RbRa2Nb3O10 [P1, triclinic] | DFT-HSE06 | atomic volume 15 Å^3/atom
VCl3 [R-3] | r²SCAN+rVV10 | atomic volume 22 Å^3/atom [experimental value: volume = 22.62 Å³/atom (diffraction)]
Cs2NpBr6 [Fm-3m, cubic] | r²SCAN+rVV10 | atomic volume 37 Å^3/atom
CeIn4 [Imma] | DFT-PBE | atomic volume 26 Å^3/atom